Relaxed structures from a DFT study of interstitial Ti in BeO (P63mc)

They can include metastable forms and reference structures, such as a clean host or a free molecule. Learned potentials proposed many of the starting structures, and made any amorphous part.

A periodic cell (Be52O52Ti, charge +4), relaxed in r2SCAN with forces of up to 0.24 eV/Å left:
105
Lattice="6.7271 6.991 0 -2.6908 9.3213 0 4.0363 2.3303 8.741" pbc="T T T"
Be 1.364 3.89 0.024
Be 0.009 6.193 0.018
Be 2.682 6.215 0.021
Be 1.37 8.542 0.023
Be 4.003 8.574 0.043
Be 2.699 10.867 0.025
Be 5.374 10.883 0.02
Be 4.036 13.147 0.048
Be 1.348 13.182 0.025
Be 0.055 10.885 0.054
Ti 6.734 6.99 0.788
O 1.352 3.87 1.669
O 4.045 3.887 1.685
O 0.001 6.218 1.655
O 2.708 6.21 1.662
O 1.338 8.539 1.67
O 4.041 8.547 1.68
O 0.015 10.869 1.708
O 2.696 10.871 1.688
O 5.397 10.861 1.662
O 4.038 13.19 1.69
O 5.421 6.229 1.808
O 6.738 8.501 1.811
O -1.377 8.56 1.813
Be 2.699 3.125 2.208
Be 1.349 5.438 2.193
Be 3.989 5.415 2.219
Be 0.056 7.722 2.22
Be 2.677 7.757 2.201
Be 1.378 10.079 2.21
Be 4.045 10.115 2.206
Be 6.737 10.156 2.216
Be 2.684 12.406 2.207
Be 5.413 12.405 2.206
Be 5.233 7.853 2.41
Be -1.192 10.171 2.426
Be 4.043 14.574 2.413
O 1.35 5.437 3.836
O 2.693 7.765 3.839
O 6.738 10.095 3.844
O 5.395 12.418 3.846
O 2.708 3.103 3.905
O 4.044 5.435 3.871
O 0.004 7.755 3.851
O 5.371 7.774 3.933
O 1.354 10.096 3.908
O 4.046 10.091 3.868
O 2.696 12.417 3.909
O 4.044 14.728 3.938
O 8.1 7.772 3.966
Be 4.047 3.906 4.321
Be 2.723 10.852 4.312
Be 1.325 3.911 4.359
Be 2.671 6.221 4.367
Be 5.39 6.212 4.424
Be 1.348 8.497 4.364
Be 4.005 8.536 4.415
Be 6.712 8.576 4.423
Be 0.021 10.879 4.388
Be 5.407 10.878 4.372
Be 4.086 13.171 4.41
Be 6.738 13.191 4.39
Be 5.408 15.492 4.428
O 2.673 6.238 6.014
O 5.415 6.226 6.043
O 1.337 8.513 6.019
O 4.032 8.51 6.037
O 6.702 8.56 6.042
O 5.425 10.877 6.017
O 8.064 10.894 6.015
O 4.071 13.189 6.04
O 6.733 13.197 6.044
O 5.38 15.491 6.046
O 4.049 3.912 6.131
O 9.406 8.533 6.139
O 2.724 10.849 6.133
Be 2.626 3.16 6.363
Be 1.355 10.002 6.364
Be 2.769 12.455 6.359
Be 4.035 5.64 6.494
Be 7.899 7.657 6.502
Be 4.223 9.996 6.491
Be 2.677 7.764 6.58
Be 5.382 7.765 6.595
Be 6.743 10.109 6.582
Be 5.422 12.417 6.585
Be 8.065 12.45 6.571
Be 4.046 14.733 6.594
Be 6.723 14.72 6.586
Be 4.049 4.034 7.834
Be 9.295 8.466 7.838
Be 2.831 10.79 7.837
O 4.038 5.509 8.145
O 8.019 7.722 8.149
O 4.113 10.059 8.143
O 6.724 5.403 8.239
O 2.678 7.783 8.226
O 5.388 7.761 8.231
O 6.762 10.098 8.227
O 9.466 10.076 8.156
O 2.66 12.397 8.165
O 5.381 12.418 8.238
O 8.087 12.418 8.225
O 6.736 14.76 8.237
O 8.079 17.127 8.162

A periodic cell (Be52O52Ti, charge +2, net moment 2 μB), relaxed in r2SCAN with forces of up to 0.21 eV/Å left:
105
Lattice="6.7271 6.991 0 -2.6908 9.3213 0 4.0363 2.3303 8.741" pbc="T T T"
Be 1.355 3.891 0.018
Be 0.003 6.196 0.016
Be 2.679 6.219 0.015
Be 1.362 8.547 0.02
Be 4.012 8.566 0.021
Be 0.028 10.883 0.029
Be 2.691 10.872 0.016
Be 5.37 10.883 0.016
Be 1.341 13.189 0.019
Be 4.031 13.168 0.026
Ti 6.716 6.992 0.69
O -0.001 6.22 1.646
O 1.342 3.878 1.658
O 4.031 3.885 1.669
O 2.698 6.21 1.65
O 1.342 8.541 1.658
O 4.046 8.544 1.66
O -0.006 10.866 1.681
O 2.689 10.873 1.67
O 5.387 10.874 1.651
O 4.031 13.21 1.668
O 5.379 6.213 1.906
O -1.348 8.545 1.906
O 6.73 8.54 1.907
Be 2.684 3.113 2.187
Be 1.343 5.441 2.177
Be 4.029 5.441 2.214
Be 0.001 7.757 2.214
Be 2.688 7.759 2.181
Be 1.351 10.086 2.188
Be 4.046 10.103 2.186
Be 6.727 10.101 2.21
Be 2.684 12.426 2.187
Be 5.395 12.425 2.185
Be 5.303 7.812 2.375
Be -1.277 10.135 2.383
Be 4.034 14.669 2.373
O 1.343 5.442 3.824
O 2.693 7.765 3.825
O 4.038 10.096 3.85
O 5.387 12.427 3.832
O 2.694 3.103 3.877
O 4.013 5.426 3.888
O 0.017 7.744 3.867
O 5.355 7.782 3.948
O 1.347 10.096 3.876
O 6.725 10.124 3.861
O 2.688 12.422 3.876
O 4.036 14.727 3.947
O 8.096 7.778 3.973
Be 1.318 3.912 4.344
Be 4.034 3.9 4.327
Be 1.347 8.502 4.347
Be 2.71 10.86 4.312
Be 2.668 6.22 4.356
Be 5.379 6.213 4.394
Be 4.011 8.537 4.395
Be 6.707 8.578 4.393
Be 0.007 10.877 4.372
Be 5.396 10.888 4.359
Be 4.07 13.188 4.385
Be 6.732 13.196 4.376
Be 5.401 15.501 4.397
O 2.666 6.238 6.009
O 5.402 6.228 6.036
O 1.338 8.507 5.992
O 4.022 8.521 6.03
O 6.698 8.565 6.035
O 5.405 10.881 6.011
O 8.048 10.905 5.989
O 4.073 13.197 6.013
O 6.725 13.198 6.036
O 5.378 15.5 6.038
O 4.041 3.916 6.085
O 9.4 8.536 6.097
O 2.72 10.852 6.072
Be 2.614 3.162 6.384
Be 1.352 10.003 6.384
Be 2.768 12.458 6.385
Be 4.029 5.601 6.475
Be 7.931 7.685 6.476
Be 4.171 10.023 6.478
Be 2.674 7.766 6.569
Be 5.376 7.77 6.577
Be 6.731 10.112 6.564
Be 5.407 12.423 6.571
Be 8.058 12.448 6.561
Be 4.041 14.742 6.571
Be 6.72 14.731 6.567
Be 4.037 4.018 7.909
Be 9.303 8.479 7.909
Be 2.808 10.801 7.939
O 9.389 10.119 8.05
O 4.031 5.51 8.136
O 8.013 7.727 8.14
O 4.104 10.062 8.138
O 2.716 12.435 8.056
O 8.075 17.052 8.053
O 6.721 5.417 8.224
O 2.678 7.776 8.215
O 5.381 7.766 8.219
O 6.743 10.104 8.214
O 5.379 12.424 8.223
O 8.074 12.428 8.214
O 6.727 14.757 8.222

A periodic cell (Be52O52Ti), relaxed in r2SCAN with forces of up to 0.57 eV/Å left:
105
Lattice="6.7271 6.991 0 -2.6908 9.3213 0 4.0363 2.3303 8.741" pbc="T T T"
Be 1.348 3.892 0.008
Be 0.006 6.206 0.011
Be 2.684 6.215 0.007
Be 1.362 8.541 0.015
Be 4.039 8.55 0.004
Be -0.002 10.869 0.003
Be 2.691 10.875 0.011
Be 5.375 10.888 0.013
Be 1.336 13.195 0.008
Be 4.034 13.206 0.004
Ti 6.723 6.991 0.755
O 0.002 6.22 1.65
O 2.693 6.21 1.65
O 1.338 3.885 1.653
O 4.025 3.884 1.655
O 1.349 8.535 1.655
O 4.049 8.543 1.653
O -0.012 10.863 1.658
O 2.69 10.875 1.656
O 5.385 10.884 1.651
O 4.032 13.219 1.655
O 5.351 6.2 2.03
O -1.318 8.528 2.038
O 6.727 8.576 2.033
Be 2.678 3.104 2.176
Be 1.343 5.441 2.178
Be 4.025 5.438 2.242
Be 0.006 7.758 2.246
Be 2.7 7.761 2.179
Be 1.341 10.086 2.177
Be 4.049 10.098 2.179
Be 6.724 10.108 2.241
Be 2.686 12.437 2.176
Be 5.386 12.438 2.182
Be 5.328 7.8 2.368
Be -1.301 10.123 2.37
Be 4.032 14.701 2.365
O 2.683 3.102 3.835
O 1.342 5.445 3.827
O 2.7 7.766 3.828
O 1.347 10.088 3.832
O 4.044 10.098 3.831
O 2.689 12.428 3.831
O 5.384 12.433 3.832
O 3.984 5.42 3.901
O 0.044 7.729 3.9
O 6.722 10.156 3.893
O 5.346 7.79 3.982
O 8.098 7.781 3.99
O 4.032 14.721 3.977
Be 4.025 3.888 4.34
Be 2.702 10.867 4.313
Be 1.331 3.91 4.356
Be 2.668 6.22 4.373
Be 5.367 6.209 4.386
Be 1.356 8.515 4.357
Be 4.017 8.547 4.405
Be 6.715 8.579 4.386
Be 0.01 10.878 4.375
Be 5.386 10.894 4.373
Be 4.054 13.191 4.388
Be 6.733 13.193 4.39
Be 5.402 15.508 4.385
O 4.041 3.9 5.988
O 2.67 6.232 6.02
O 5.39 6.221 6.043
O 1.347 8.513 5.988
O 4.017 8.537 6.038
O 9.42 8.547 6.014
O 6.709 8.568 6.043
O 2.712 10.86 5.964
O 5.389 10.883 6.019
O 8.055 10.905 5.987
O 4.07 13.194 6.008
O 6.726 13.193 6.043
O 5.387 15.511 6.043
Be 2.651 3.145 6.417
Be 1.358 10.045 6.413
Be 2.735 12.441 6.413
Be 4.032 5.51 6.486
Be 8.01 7.731 6.479
Be 4.093 10.07 6.492
Be 2.679 7.771 6.569
Be 5.378 7.771 6.565
Be 6.732 10.11 6.558
Be 5.391 12.423 6.572
Be 8.067 12.438 6.565
Be 4.038 14.747 6.558
Be 6.726 14.747 6.56
O 9.365 10.138 8.016
O 2.74 12.449 8.014
O 8.082 17.026 8.013
O 4.03 5.519 8.142
O 8.005 7.726 8.14
O 4.111 10.06 8.143
Be 4.035 3.989 8.224
O 6.72 5.422 8.217
O 2.684 7.776 8.217
O 5.38 7.769 8.217
Be 9.331 8.495 8.201
O 6.74 10.104 8.213
Be 2.786 10.818 8.243
O 5.384 12.423 8.222
O 8.074 12.434 8.216
O 6.727 14.757 8.217

A periodic cell (Be52O52Ti, net moment 2 μB), relaxed in r2SCAN with forces of up to 0.57 eV/Å left:
105
Lattice="6.7271 6.991 0 -2.6908 9.3213 0 4.0363 2.3303 8.741" pbc="T T T"
Be 1.346 3.89 0.009
Be 0.006 6.202 0.012
Be 2.684 6.219 0.01
Be 1.372 8.546 0.015
Be 4.049 8.55 0.004
Be -0.007 10.87 0
Be 2.693 10.876 0.011
Be 5.377 10.884 0.012
Be 1.337 13.192 0.011
Be 4.035 13.213 0.01
Ti 6.726 7.025 0.673
O -0.004 6.223 1.649
O 2.688 6.208 1.65
O 1.33 3.874 1.655
O 4.024 3.885 1.657
O 1.344 8.537 1.654
O 4.052 8.537 1.661
O -0.023 10.857 1.665
O 2.688 10.873 1.657
O 5.387 10.873 1.652
O 4.031 13.219 1.661
O 5.347 6.223 2.027
O -1.328 8.547 2.046
O 6.713 8.529 2.124
Be 2.675 3.1 2.175
Be 1.338 5.437 2.177
Be 4.032 5.448 2.236
Be -0.007 7.766 2.245
Be 2.697 7.759 2.181
Be 1.335 10.088 2.177
Be 4.049 10.092 2.18
Be 6.72 10.076 2.241
Be 2.687 12.437 2.176
Be 5.383 12.434 2.18
Be 4.023 14.733 2.347
Be 5.321 7.783 2.419
Be -1.305 10.116 2.422
O 2.682 3.097 3.839
O 1.34 5.442 3.825
O 2.694 7.766 3.83
O 1.346 10.088 3.839
O 4.043 10.094 3.834
O 2.689 12.424 3.832
O 5.384 12.433 3.83
O 3.983 5.418 3.898
O 0.041 7.728 3.902
O 6.72 10.155 3.899
O 5.33 7.78 4.017
O 8.11 7.779 4.021
O 4.026 14.724 3.965
Be 4.023 3.889 4.333
Be 2.704 10.864 4.312
Be 1.327 3.909 4.354
Be 2.667 6.216 4.368
Be 5.364 6.201 4.395
Be 1.352 8.511 4.36
Be 4.007 8.543 4.415
Be 6.709 8.576 4.386
Be 0.015 10.879 4.388
Be 5.389 10.895 4.371
Be 4.057 13.198 4.378
Be 6.734 13.192 4.386
Be 5.399 15.501 4.386
O 4.042 3.903 5.976
O 2.667 6.233 6.015
O 5.39 6.217 6.046
O 1.347 8.514 5.992
O 4.014 8.536 6.048
O 9.421 8.543 6.042
O 2.717 10.853 5.965
O 5.392 10.883 6.019
O 8.054 10.907 5.983
O 4.075 13.196 5.993
O 6.727 13.193 6.042
O 5.384 15.506 6.048
O 6.706 8.566 6.05
Be 2.656 3.162 6.407
Be 1.372 10.04 6.412
Be 2.739 12.444 6.389
Be 4.029 5.514 6.479
Be 7.993 7.72 6.472
Be 4.105 10.064 6.485
Be 2.676 7.766 6.573
Be 5.377 7.766 6.569
Be 6.735 10.111 6.559
Be 5.391 12.426 6.568
Be 8.066 12.438 6.564
Be 4.037 14.742 6.557
Be 6.725 14.743 6.562
O 9.352 10.143 7.988
O 2.768 12.447 7.966
O 8.09 17.03 8.014
O 4.031 5.537 8.118
O 8.011 7.728 8.141
Be 9.316 8.505 8.122
O 4.118 10.061 8.138
O 6.722 5.424 8.218
O 2.682 7.778 8.22
O 5.384 7.77 8.221
O 6.744 10.105 8.215
Be 2.83 10.846 8.212
O 5.386 12.426 8.221
O 8.073 12.436 8.215
O 6.727 14.759 8.219
Be 4.072 4.016 8.258

A periodic cell (Be52O52Ti, charge -2), relaxed in r2SCAN with forces of up to 0.47 eV/Å left:
105
Lattice="6.7271 6.991 0 -2.6908 9.3213 0 4.0363 2.3303 8.741" pbc="T T T"
Be 1.347 3.911 0.001
Be 5.357 6.24 0.005
Be 1.337 8.553 0.024
Be 2.668 10.886 0.02
Be 5.38 10.895 0.027
Be 2.687 6.243 0.067
O 4.034 12.433 1.331
O 5.032 6.564 1.538
O -1.027 8.824 1.525
O 4.02 3.855 1.609
O -0.021 6.189 1.619
O 2.551 6.281 1.625
O 3.954 8.669 1.636
O 0.049 10.996 1.648
O 1.348 3.897 1.658
O 1.345 8.528 1.666
O 6.751 8.528 1.666
O 5.474 10.748 1.672
O 2.578 10.765 1.668
Be 3.948 13.755 1.843
Be -1.203 10.254 2.143
Be 2.705 3.188 2.18
Be 1.352 5.472 2.161
Be -0.053 7.744 2.166
Be 2.663 7.749 2.16
Be 5.228 7.95 2.163
Be 1.304 10.051 2.189
Be 4.003 10.15 2.176
Be 6.771 10.084 2.205
Be 2.609 12.303 2.17
Be 5.424 12.364 2.181
Be 4.605 5.206 2.252
Ti 4.029 15.464 2.459
O 2.697 3.146 3.842
O 1.343 5.453 3.834
O 2.695 7.778 3.836
O 8.091 7.798 3.836
O 4.032 10.118 3.836
O 2.652 12.381 3.831
O 5.412 12.391 3.835
Be 4.036 13.417 3.805
O 4.09 5.446 3.877
O -0.025 7.782 3.861
O 5.363 7.807 3.851
O 1.324 10.093 3.853
O 6.747 10.098 3.857
Be 2.706 6.209 4.32
O 4.043 14.918 4.349
Be 1.349 3.914 4.373
Be 4.069 3.897 4.389
Be 1.343 8.54 4.36
Be 4.015 8.578 4.37
Be 6.729 8.569 4.391
Be 0.015 10.918 4.373
Be 2.698 10.893 4.379
Be 5.373 10.897 4.384
Be 6.702 13.205 4.371
Be 5.449 15.59 4.548
Be 5.321 6.263 4.567
O 4.04 3.914 6.025
O 2.681 6.222 5.999
O 1.356 8.555 6
O 4.04 8.578 6.002
O 6.728 8.564 6.029
O 9.414 8.595 6.001
O 2.702 10.896 6.004
O 5.386 10.885 6.024
O 8.068 10.905 6.019
O 6.721 13.22 6.015
O 5.309 6.281 6.146
O 5.449 15.613 6.122
O 4.043 13.215 6.178
Be 2.709 7.776 6.517
Be 1.352 10.136 6.511
Be 4.036 10.125 6.547
Be 4.035 14.756 6.534
Be 2.699 3.149 6.551
Be 4.008 5.456 6.596
Be 5.372 7.814 6.605
Be 8.086 7.818 6.601
Be 6.724 10.126 6.566
Be 2.726 12.472 6.551
Be 5.347 12.458 6.562
Be 8.061 12.462 6.551
Be 6.734 14.767 6.561
O 2.738 7.77 8.119
O 6.68 14.754 8.146
O 8.072 17.142 8.091
O 4.027 5.451 8.225
O 6.714 5.481 8.215
O 5.381 7.798 8.214
O 8.06 7.8 8.208
O 4.046 10.101 8.176
O 6.73 10.129 8.198
O 9.411 10.163 8.17
O 5.378 12.425 8.228
O 2.67 12.47 8.195
O 8.065 12.471 8.2
Be 8.067 15.501 8.628
Be 4.033 3.9 8.725
Be 4.032 8.558 8.726
Be 2.704 10.896 8.713
Be 8.055 10.916 8.732
Be 4.038 13.244 8.704
Be 5.371 15.564 8.717

A periodic cell (Be52O52Ti, charge -4), relaxed in r2SCAN with forces of up to 0.57 eV/Å left:
105
Lattice="6.7271 6.991 0 -2.6908 9.3213 0 4.0363 2.3303 8.741" pbc="T T T"
Be 0 6.16 0.015
Be -0.034 10.884 0.038
Be 2.673 10.879 0.024
Be 5.343 10.947 0.023
Be 1.512 8.541 0.05
Be 4.128 8.528 0.058
Be 4.398 13.728 0.247
Be -0.81 8.127 0.366
Ti 4.207 16.133 0.575
O 6.478 8.844 1
O 5.146 5.952 1.456
O 1.318 3.881 1.639
O 0.087 10.977 1.641
O 3.971 3.83 1.667
O 0.008 6.225 1.694
O 2.635 6.187 1.655
O 1.563 8.512 1.691
O 4.09 8.556 1.665
O -0.686 8.831 1.702
O 2.705 10.846 1.671
O 5.371 10.935 1.664
O 3.974 13.126 1.757
Be 6.764 9.885 2.108
Be 2.642 3.086 2.187
Be 1.317 5.403 2.193
Be 3.948 5.37 2.158
Be 2.845 7.759 2.199
Be 1.341 10.093 2.165
Be 4.09 10.073 2.186
Be 2.651 12.385 2.162
Be 5.346 12.43 2.225
Be 3.827 14.756 2.198
Be 0.211 7.776 2.297
Be 5.957 8.008 2.252
Be -1.48 9.968 2.492
O 4.015 5.431 3.831
O 1.357 5.456 3.841
O 1.365 10.082 3.849
O 2.666 3.111 3.854
O 0.047 7.718 3.9
O 2.714 7.773 3.857
O 5.332 7.766 3.935
Be 6.764 8.647 3.898
O 4.042 10.113 3.872
O 2.656 12.406 3.866
O 5.372 12.452 3.874
O 4.009 14.731 3.86
O 8.182 7.673 4.038
O 6.724 10.267 4.036
Be 2.684 6.239 4.349
Be 5.392 6.26 4.341
Be 1.336 3.919 4.411
Be 4.012 3.884 4.352
Be 1.365 8.535 4.401
Be 4.062 8.55 4.391
Be 0.018 10.863 4.383
Be 2.69 10.856 4.39
Be 5.38 10.904 4.428
Be 4.018 13.201 4.359
Be 6.731 13.178 4.409
Be 5.385 15.475 4.413
O 4.007 3.915 5.989
O 5.39 6.227 5.98
O 2.647 6.26 5.976
O 1.318 8.527 6.017
O 9.377 8.558 5.973
O 8.08 10.919 6.043
O 4.044 13.2 5.993
O 6.718 13.176 6.041
O 5.352 15.484 6.033
O 3.999 8.562 6.053
O 6.682 8.579 6.099
O 2.661 10.854 6.062
O 5.347 10.899 6.071
Be 4.016 5.54 6.433
Be 2.644 3.08 6.497
Be 5.383 7.798 6.528
Be 7.965 7.751 6.475
Be 6.73 10.088 6.548
Be 2.703 12.429 6.517
Be 2.65 7.807 6.592
Be 1.239 10.074 6.569
Be 4.04 10.101 6.607
Be 5.367 12.422 6.601
Be 8.068 12.441 6.585
Be 4.007 14.743 6.563
Be 6.689 14.742 6.64
O 3.986 5.662 7.994
O 2.709 12.649 8.041
O 7.546 16.923 8.04
O 7.795 7.653 8.125
O 9.339 10.002 8.065
O 6.65 5.429 8.19
O 5.329 7.748 8.214
O 2.658 7.837 8.221
O 4.338 10.006 8.206
O 6.817 10.098 8.225
O 5.372 12.379 8.237
O 8.086 12.439 8.217
O 6.535 14.628 8.188
Be 4.032 4.126 8.31
Be 9.03 8.328 8.63
Be 5.345 6.222 8.718
Be 6.629 8.536 8.73
Be 5.314 15.448 8.734

A periodic cell (Be52O52Ti, charge -4, net moment 2 μB), relaxed in r2SCAN with forces of up to 0.45 eV/Å left:
105
Lattice="6.7271 6.991 0 -2.6908 9.3213 0 4.0363 2.3303 8.741" pbc="T T T"
Be -0.091 6.181 0.024
Be 1.465 8.549 0.037
Be -0.054 10.879 0.031
Be 2.671 10.876 0.022
Be 5.34 10.911 0.019
Be 4.119 8.519 0.063
Be 4.417 13.618 0.193
Be -0.9 7.96 0.464
Ti 4.155 16.22 0.628
O 6.368 8.892 0.993
O 5.216 5.898 1.438
O 1.321 3.867 1.629
O 2.662 6.184 1.647
O 3.962 3.805 1.665
O 0.049 6.178 1.737
O 1.498 8.513 1.689
O 4.032 8.566 1.662
O 2.687 10.848 1.673
O 0.025 10.907 1.667
O 5.356 10.953 1.672
O -0.855 8.685 1.798
O 3.981 13.136 1.771
Be 3.974 5.368 2.142
Be 6.735 9.924 2.104
Be 2.628 3.068 2.189
Be 1.348 5.384 2.201
Be 2.813 7.76 2.189
Be 1.345 10.078 2.178
Be 4.083 10.073 2.188
Be 2.652 12.383 2.167
Be 5.364 12.437 2.235
Be 3.876 14.725 2.22
Be 0.195 7.731 2.318
Be 5.993 8.064 2.296
Be -1.405 10.06 2.438
O 4.045 5.437 3.814
O 1.379 5.452 3.849
O 2.725 7.775 3.844
O 1.374 10.086 3.848
O 4.03 14.747 3.847
O 2.676 3.112 3.85
O 0.063 7.715 3.918
O 5.356 7.787 3.921
Be 6.793 8.687 3.912
O 4.047 10.124 3.872
O 2.667 12.415 3.867
O 5.371 12.466 3.887
O 8.192 7.698 4.018
O 6.732 10.296 4.058
Be 4.022 3.891 4.347
Be 2.702 6.238 4.334
Be 5.411 6.282 4.331
Be 1.349 3.929 4.424
Be 1.379 8.527 4.392
Be 4.073 8.56 4.381
Be 0.028 10.871 4.386
Be 2.699 10.864 4.391
Be 5.384 10.919 4.437
Be 4.026 13.212 4.372
Be 6.745 13.176 4.417
Be 5.406 15.498 4.401
O 4.014 3.92 5.986
O 2.66 6.247 5.954
O 5.404 6.242 5.972
O 1.332 8.517 5.988
O 4.004 8.57 6.044
O 9.387 8.562 5.966
O 4.039 13.21 6.006
O 6.724 13.177 6.047
O 5.363 15.494 6.027
O 6.691 8.587 6.101
O 2.665 10.869 6.054
O 5.345 10.909 6.076
O 8.09 10.917 6.052
Be 4.031 5.547 6.415
Be 2.65 3.077 6.5
Be 5.383 7.818 6.537
Be 7.976 7.759 6.475
Be 1.258 10.066 6.532
Be 2.692 12.438 6.529
Be 2.656 7.785 6.563
Be 4.034 10.115 6.609
Be 6.728 10.097 6.551
Be 5.369 12.431 6.606
Be 8.075 12.438 6.585
Be 4.016 14.756 6.56
Be 6.705 14.751 6.636
O 4.008 5.675 7.974
O 7.616 16.889 7.988
O 7.815 7.658 8.126
O 9.34 9.983 8.064
O 2.674 12.66 8.064
O 6.652 5.433 8.195
O 2.633 7.744 8.168
O 5.315 7.78 8.218
O 4.274 10.072 8.198
O 6.792 10.108 8.226
O 5.356 12.4 8.243
O 8.076 12.419 8.215
O 6.542 14.63 8.189
Be 3.992 4.171 8.308
Be 9.107 8.272 8.6
Be 5.347 6.249 8.71
Be 6.633 8.549 8.723
Be 5.318 15.449 8.731

A periodic cell (Be52O52Ti, charge -3, net moment 1 μB), relaxed in r2SCAN with forces of up to 0.38 eV/Å left:
105
Lattice="6.7271 6.991 0 -2.6908 9.3213 0 4.0363 2.3303 8.741" pbc="T T T"
Be -0.006 1.506 0.029
Be 1.343 3.9 0.002
Be 1.32 8.54 0.033
Be 2.666 10.879 0.014
Be 5.389 10.88 0.026
Be 2.71 6.23 0.073
Be -1.5 8.531 0.094
Be 5.517 6.165 0.151
O 4.022 12.452 1.247
O 4.001 3.863 1.608
O -0.026 6.199 1.618
O 2.505 6.281 1.62
O 3.955 8.711 1.638
O -0.936 8.859 1.614
O 1.337 3.899 1.664
O 4.885 6.6 1.654
O 1.383 8.534 1.673
O 6.747 8.547 1.711
O 2.579 10.79 1.668
O 5.465 10.776 1.675
O 0.054 11.019 1.657
Be 3.916 13.793 1.734
Be 2.613 12.34 2.148
Be 2.701 3.199 2.184
Be 1.329 5.471 2.159
Be 2.688 7.743 2.15
Be -0.014 7.758 2.179
Be 5.201 7.976 2.216
Be 1.309 10.061 2.183
Be 6.757 10.102 2.218
Be 4.002 10.179 2.172
Be -1.186 10.274 2.192
Be 5.386 12.432 2.158
Be 4.59 5.209 2.264
Ti 4.003 15.525 2.305
Be 4.027 13.477 3.707
O 2.698 3.156 3.849
O 1.34 5.453 3.837
O 2.715 7.773 3.828
O 1.33 10.098 3.848
O 4.034 10.132 3.834
O 2.655 12.399 3.815
O 5.396 12.415 3.824
O 4.093 5.434 3.894
O -0.013 7.774 3.859
O 5.365 7.841 3.889
O 8.099 7.833 3.864
O 6.742 10.12 3.874
Be 2.715 6.202 4.316
Be 1.352 8.526 4.334
O 4.047 14.946 4.304
Be 1.351 3.918 4.386
Be 4.076 3.896 4.403
Be 4.019 8.594 4.383
Be 6.734 8.585 4.412
Be 0.017 10.929 4.38
Be 2.708 10.912 4.366
Be 5.364 10.921 4.387
Be 6.694 13.205 4.366
Be 5.339 6.271 4.549
Be 5.437 15.603 4.516
O 1.363 8.51 5.948
O 4.044 3.901 6.038
O 2.688 6.202 5.992
O 4.041 8.581 6.007
O 6.735 8.566 6.049
O 9.421 8.593 5.992
O 2.713 10.9 5.979
O 5.383 10.885 6.032
O 8.073 10.896 6.03
O 6.718 13.2 6.006
O 5.314 6.275 6.139
O 5.448 15.613 6.106
O 4.041 13.218 6.193
Be 1.365 10.101 6.432
Be 2.719 7.757 6.498
Be 4.037 14.755 6.533
Be 6.724 14.752 6.529
Be 2.708 3.126 6.584
Be 4.017 5.439 6.606
Be 5.378 7.809 6.611
Be 8.111 7.815 6.629
Be 4.023 10.129 6.579
Be 6.724 10.123 6.581
Be 8.065 12.449 6.553
Be 2.729 12.458 6.575
Be 5.341 12.454 6.569
O 8.094 16.999 7.945
O 2.76 7.731 8.091
O 6.66 14.722 8.108
O 4.031 5.43 8.235
O 6.71 5.473 8.218
O 5.386 7.787 8.215
O 8.084 7.788 8.231
O 4.037 10.091 8.197
O 6.733 10.124 8.207
O 9.412 10.143 8.193
O 2.668 12.449 8.212
O 5.375 12.414 8.235
O 8.067 12.46 8.197
Be 8.071 15.462 8.528
Be 4.031 8.561 8.721
Be 8.069 10.897 8.74
Be 4.026 13.226 8.712
Be 5.372 15.565 8.711

A periodic cell (Be52O52Ti, charge -1, net moment 1 μB), relaxed in r2SCAN with forces of up to 0.46 eV/Å left:
105
Lattice="6.7271 6.991 0 -2.6908 9.3213 0 4.0363 2.3303 8.741" pbc="T T T"
Be 1.331 8.542 0.026
Be 2.668 10.874 0.004
Be 5.385 10.875 -0.001
Be 2.681 6.242 0.059
O 4.057 12.64 1.406
O 5.029 6.554 1.473
O -1.031 8.855 1.474
O 1.35 3.904 1.641
O 4.059 3.897 1.611
O -0.039 6.195 1.616
O 2.54 6.293 1.615
O 6.752 8.548 1.627
O 3.935 8.68 1.618
O 0.086 11.025 1.623
O 1.338 8.552 1.658
O 2.624 10.818 1.654
O 5.443 10.781 1.656
Be 4.01 13.891 2.036
Be 5.188 7.95 2.103
Be -1.161 10.278 2.08
Be 2.725 3.216 2.169
Be 1.35 5.483 2.151
Be -0.132 7.759 2.177
Be 2.636 7.755 2.153
Be 1.334 10.07 2.174
Be 6.766 10.093 2.18
Be 3.999 10.15 2.178
Be 2.627 12.343 2.169
Be 5.45 12.332 2.172
Be 4.632 5.267 2.294
Ti 4.019 15.732 2.565
O 2.697 3.131 3.832
O 1.331 5.444 3.823
O 2.69 7.776 3.832
O 5.362 7.769 3.829
O 8.088 7.768 3.815
O 1.334 10.099 3.841
O 4.031 10.108 3.835
O 6.737 10.092 3.834
O 5.382 12.409 3.839
O 4.059 5.439 3.884
O -0.004 7.776 3.872
O 2.686 12.405 3.853
Be 2.691 6.208 4.316
Be 1.347 3.906 4.357
Be 4.046 3.896 4.38
Be 1.349 8.542 4.36
Be 4.012 8.555 4.362
Be 6.726 8.564 4.381
Be 0.019 10.899 4.368
Be 2.684 10.873 4.38
Be 5.378 10.874 4.372
Be 4.041 13.249 4.393
Be 6.719 13.206 4.361
O 4.047 14.849 4.376
Be 5.462 15.531 4.547
Be 5.311 6.205 4.56
O 4.038 3.905 6.011
O 2.673 6.214 5.995
O 1.358 8.552 6.019
O 4.039 8.563 5.995
O 6.726 8.55 6.009
O 9.422 8.575 6.012
O 2.683 10.876 6.022
O 5.384 10.872 6.01
O 8.063 10.892 6.001
O 6.714 13.208 6.011
O 5.306 6.265 6.143
O 4.043 13.166 6.072
O 5.457 15.593 6.125
Be 2.69 3.144 6.528
Be 2.709 7.763 6.513
Be 4.037 10.104 6.543
Be 2.691 12.443 6.546
Be 8.061 12.448 6.537
Be 4.037 14.776 6.516
Be 3.999 5.451 6.586
Be 5.37 7.804 6.594
Be 8.079 7.805 6.586
Be 1.343 10.107 6.559
Be 6.724 10.109 6.554
Be 5.377 12.419 6.566
Be 6.743 14.755 6.567
O 2.729 7.751 8.128
O 9.411 10.166 8.142
O 4.026 5.449 8.214
O 6.725 5.467 8.184
O 5.378 7.793 8.205
O 8.052 7.795 8.186
O 4.043 10.094 8.164
O 6.724 10.125 8.183
O 5.373 12.425 8.205
O 2.68 12.48 8.156
O 8.062 12.463 8.187
O 6.7 14.741 8.164
O 8.062 17.092 8.213
Be 8.08 15.456 8.616
Be 4.034 3.903 8.697
Be 5.386 6.24 8.725
Be 4.036 8.553 8.722
Be 9.357 8.612 8.707
Be 2.724 10.922 8.699
Be 8.041 10.915 8.71
Be 4.05 13.25 8.7
Be 5.377 15.571 8.713
